How well do first-principles methods describe C11H8Br2 (P-1)?

### Volume
| source | value | notes |
|---|---|---|
| r²SCAN+rVV10 | 11.19 Å³/atom | calculated |
| experiment | 11.50 Å³/atom | 93 K, diffraction |